DFT results

CdSnS2 in P-6m2 was studied in GGA-PBEsol, where its bulk modulus equals 54 GPa.
gamma-titanium aluminide in P4/mmm (P = 2 GPa) was studied in PET-OMAD-S (machine-learned potential), where its bulk modulus equals 116 GPa. As measured, TiAl (γ, P4/mmm) at ambient pressure has a bulk modulus of 110 GPa (298 K).
CdZn2S2Se in I-4m2 was studied in PET-OMat-S (machine-learned potential), where its bulk modulus equals 58 GPa.
Y4P3S in Pm-3m was studied in GGA-PBEsol, where its bulk modulus equals 96 GPa.
Within GGA-PBEsol, rock-salt rubidium bromide is found to have a bulk modulus of 14 GPa. Experiment gives RbBr (Fm-3m) a bulk modulus of 13.7 GPa (295 K, average of room-temperature measurements in Landolt-Börnstein).
Within MACE-MPA-0 (machine-learned potential), NbTi3N4 in Cmmm is found to have a bulk modulus of 262 GPa.
Sn3Si5 in P-43m was studied in GFN1-xTB (tight binding), where its bulk modulus equals 73 GPa.
TaNbN2 in P-6m2 was studied in r²SCAN, where its bulk modulus equals 346 GPa.
Within GGA-PBEsol, Li2AuGe in F-43m is found to have a bulk modulus of 72 GPa.
BAlPSb in P3m1 was studied in GGA-PBEsol, where its bulk modulus equals 91 GPa.
rock-salt calcium selenide was studied in GGA-PBEsol, where its bulk modulus equals 52 GPa. As measured, it has a bulk modulus of 51 GPa.
GaAlP2 in P-4m2 (+1.2% biaxial strain in the (110) plane) was studied in GGA-PBEsol, where its bulk modulus equals 82 GPa.
Within GGA-PBEsol, rock-salt ScS in Fm-3m is found to have a bulk modulus of 111 GPa.
Within PBE+D3, RbO2 in I4/mmm is found to have a bulk modulus of 18 GPa.
Within GGA-PBEsol, cadmium sulphide in P63/mmc is found to have a bulk modulus of 83 GPa. Measurements on CdS (greenockite, P63mc) find a bulk modulus of 60.7 GPa (single crystal, 298 K, adiabatic, constant electric field).
Al6PN5 in P31m was studied in GGA-PBEsol, where its bulk modulus equals 172 GPa.
Al2GaP2As in I-4m2 was studied in PET-OMAD-S (machine-learned potential), where its bulk modulus equals 76 GPa.
D022 NbPd3 in I4/mmm was studied in GGA-PBEsol, where its bulk modulus equals 229 GPa.
VAlN2 in P-4m2 was studied in GGA-PBEsol, where its bulk modulus equals 177 GPa.
Within PET-OMat-S (machine-learned potential), magnesium phosphide in P-3m1 is found to have a bulk modulus of 62 GPa.
rock-salt indium monoselenide in Fm-3m was studied in GGA-PBEsol, where its bulk modulus equals 60 GPa. In the lab, it shows a bulk modulus of 51.2 GPa (rock-salt, high-pressure phase, equation of state extrapolated to zero pressure, powder XRD).
Within PET-MAD-S 1.6 (machine-learned potential), ScAlP2 in P-4m2 is found to have a bulk modulus of 75 GPa.
Within EAM (force field), WMo2 in I4/mmm is found to have a bulk modulus of 300 GPa.
TiCuAl in I4mm was studied in MACE-MPA-0 (machine-learned potential), where its bulk modulus equals 128 GPa.
Within GGA-PBE, delafossite CuInO2 in R-3m is found to have a bulk modulus of 120 GPa.
CoRuAl2 in P4/mmm (1 + 1 superlattice) was studied in r²SCAN, where its bulk modulus equals 205 GPa.
Within GGA-PBEsol, α-beryllium sulfate (+1.2% biaxial strain parallel to (001)) is found to have a bulk modulus of 31 GPa.
SiRuGe in P4/nmm was studied in r²SCAN, where its bulk modulus equals 164 GPa.
Within PET-OMAD-S (machine-learned potential), B2 YCu is found to have a bulk modulus of 72 GPa. In the lab, it shows a bulk modulus of 70.5 GPa (single crystal, from single-crystal elastic constants).
Within PET-OMAD-S (machine-learned potential), BaPb3F8 in Pm-3m is found to have a bulk modulus of 75 GPa.
Within r²SCAN, hexagonal close-packed lanthanum is found to have a bulk modulus of 24 GPa. As measured, La (dhcp, P63/mmc) has a bulk modulus of 24.3 GPa.
GaBAs2 in P-4m2 was studied in PET-OMAD-S (machine-learned potential), where its bulk modulus equals 92 GPa.